First-principles data

Experiment gives unstrained Ti2Sn (P63/mmc) a volume of 17.81 Å³/atom (diffraction). Within PET-OMat-S (machine-learned potential), Ti2Sn [P63/mmc] (-0.5% biaxial strain in the (0001) plane) is found to have a volume of 18.3 Å³ per atom.